Computed values

KNa2BN2 [#139] / HSE06 / computed lowest direct bandgap 3.52 eV
kesterite Cu2ZnGeS4 [I-4] / HSE06+D3 / computed lowest direct bandgap 2.16 eV / computed electronic band gap Eg with SOC included 2.16 eV / crystal density 4.50 g/cm^3 / energy above the convex hull of competing phases -19 meV per atom [expt.: band gap = 2.07 eV (300 K, optical transmission); Cu2ZnGeS4 (tetragonal): density = 4.3561 g/cm³ (calculated from X-ray cell)]
AgSbSe [#62] / HSE06 / computed lowest direct bandgap 0.63 eV / computed electronic band gap Eg with SOC included 0.48 eV
Mg3CdTe4 [#115] / HSE06 / computed lowest direct bandgap 2.77 eV [expt.: Mg3CdTe4 (alloy, F-43m): band gap = 2.8 eV (film)]
Sb2SiTe4 [#166] / HSE06 / computed lowest direct bandgap 0.28 eV / computed electronic band gap Eg with SOC included 0.00 eV
AgCuZnSnTe4 [#82] / r2SCAN+rVV10 / computed lowest direct bandgap 0.47 eV
2H β-GaSe / HSE06+D3 / computed lowest direct bandgap 1.82 eV / computed electronic band gap Eg with SOC included 1.73 eV / crystal density 5.21 g/cm^3 / energy above the convex hull of competing phases -84 meV per atom [expt.: smallest direct gap = 1.97 eV (powder, diffuse reflectance), band gap = 2.01 eV (295 K, photoluminescence peak), density = 5.03 g/cm³ (hexagonal)]
Pb(HCO2)2 [P212121] / HSE06 / computed lowest direct bandgap 5.23 eV / computed electronic band gap Eg with SOC included 4.71 eV
Sr4Zr4O11 [#6] / r2SCAN / computed lowest direct bandgap 0.31 eV
CaAl2O4 [#11] / HSE06 / computed lowest direct bandgap 6.92 eV / crystal density 3.64 g/cm^3 / energy above the convex hull of competing phases 0 meV per atom [expt.: CaAl2O4 (orthorhombic): density = 2.98 g/cm³ (single crystal)]
Ba12Sm4Co5Al3O30 [#1] / HSE06 (remark: 4f levels left out) / computed lowest direct bandgap 3.11 eV
CsDyCdTe3 [#63] / HSE06 (remark: 4f levels left out) / computed lowest direct bandgap 2.26 eV / computed electronic band gap Eg with SOC included 1.94 eV